Pb2CdZnO4 [P4mm] by rev-vdW-DF2 → E_f -1.13 eV/atom
BeCu2SiC2 [P-6m2] by rev-vdW-DF2 → E_f 0.58 eV/atom
PtTe [R-3m] by DFT-PBE (remark: doubtful: it includes the strain energy of another functional's geometry) → E_f -0.33 eV/atom
InSc2BN4 [P2/m] by DFT-r2SCAN (remark: doubtful: it includes the strain energy of another functional's geometry) → E_f -1.04 eV/atom
W2SeTe3 [P3m1] by rev-vdW-DF2 → E_f -0.08 eV/atom
HgCl [Pm-3m] by rev-vdW-DF2 → E_f -0.23 eV/atom [experiment: Hg2Cl2 (I4/mmm): formation enthalpy -265.2 kJ/mol, or -0.6872 eV/atom (compiled standard thermodynamic table)]
NbW2C3 [Immm] by DFT-PBE → E_f -0.07 eV/atom
GeGa2Te4 [I-4m2] by PET-MAD-S 1.6 (machine-learned potential) → E_f -0.06 eV/atom
Ru2TiSr3O9 [Cmmm] by DFT-PBE → E_f -2.26 eV/atom
KNaH2O2 [Pm] by DFT-PBE (remark: doubtful: it includes the strain energy of another functional's geometry) → E_f -1.27 eV/atom
SnS2 [I-42d] by r2SCAN+D3(BJ) → E_f -0.48 eV/atom [experiment: SnS2 (P-3m1): formation enthalpy -154 kJ/mol (298 K)]
ZnB12C2 [R-3m] by DFT-PBE (remark: doubtful: it includes the strain energy of another functional's geometry) → E_f 0.03 eV/atom
LaLiCs2F6 [Fm-3m] by DFT (LDA) → E_f -3.49 eV/atom
MnSr2BaO5 [I4/mcm] by PBE+U → E_f -2.71 eV/atom
IrVSr2O6 [C2/m] by PBE+U → E_f -2.46 eV/atom
Na3AlCSe [Ima2] by DFT (LDA) (remark: doubtful: it includes the strain energy of another functional's geometry) → E_f -0.17 eV/atom